First-principles data

Task: estimate the revPBE result for Ti₂CrMoAl₁₂ [#123] (under uniaxial strain of +2.25% in the [100] direction).
Answer: total magnetic moment per atom 0.11 μ_B/atom

Q: What does PBEsol give for HfVO₄ [#65] (under uniaxial strain of -0.8% in the [100] direction)?
A: The cell parameter a is 6.476 Å, the b-axis lattice constant is 6.585 Å, the c is 3.093 Å, the ρ is 7.388 g/cc, the average nearest-neighbor distance is 1.945 Å and the smallest first-neighbour distance of oxygen is 1.897 Å.

Q: What does PBE give for LaInS3 [P3m1]?
A: The softest optical mode frequency at q = 0 (negative if unstable) is 11.07 1/cm and the average ε_∞ is 6.464.

In the lab, BN (hexagonal layered, P63/mmc) shows a smallest direct gap of 6.36 eV (film, 300 K, photocurrent excitation spectroscopy).
Q: What does GW (G0W0 from PBE) give for w-boron nitride [#186]?
A: The computed minimum direct band gap is 10.18 eV.

Q: What does SevenNet-0 (machine-learned potential) give for MgSnO₂ [#129] (remark: doubtful: it includes the strain energy of another functional's geometry)?
A: The ΔH_f is -1.79 eV per atom.

Task: estimate the SevenNet-0 (machine-learned potential) result for HfZr₂TiSi₈ [#8].
Answer: softest optical mode frequency at q = 0 (negative if unstable) 92.81 1/cm

In the lab, HgSe (F-43m) shows a shear modulus of 14.8 GPa (isotropic average of measured elastic constants).
Task: estimate the PBEsol result for wurtzite mercury selenide [#186] (remark: doubtful).
Answer: G_Hill 13.40 GPa, E_VRH 36.96 GPa, elastic stiffness c11 70.00 GPa, elastic stiffness c12 46.22 GPa, elastic stiffness c13 36.14 GPa and elastic stiffness c33 81.41 GPa

Q: What does GLLB-SC give for Ge₃Si₃N₈ [#159] (+3% equibiaxial strain in (0001), other strain components zero)?
A: The directionally averaged hole effective mass (harmonic mean) is 1.421 m_0.

Q: What does SevenNet-l3i5 (machine-learned potential) give for TaNiAl₂ [#139]?
A: The ΔH_f is -0.20 eV per atom.

Experiment gives GaN (P63mc) at ambient pressure a volume of 11.52 Å³/atom (diffraction).
Q: What does PBEsol give for GaN [P63/mmc] (at 10 GPa)?
A: The volume is 10.6 A^3/atom.

Q: What does PBEsol give for B2 TiFe (+3.6% equibiaxial strain in (001), other strain components zero) (remark: without LO-TO splitting)?
A: The maximum zone-center phonon frequency (no LO-TO splitting) is 215 1/cm.

Task: estimate the PBE result for MgIn₃ [#221].
Answer: near-Fermi-level density of states (DOS, window half-width ≈ 0.2 eV) 0.375 states/eV per atom and mean Fermi velocity ⟨v_F⟩ 13.13 10⁵ m/s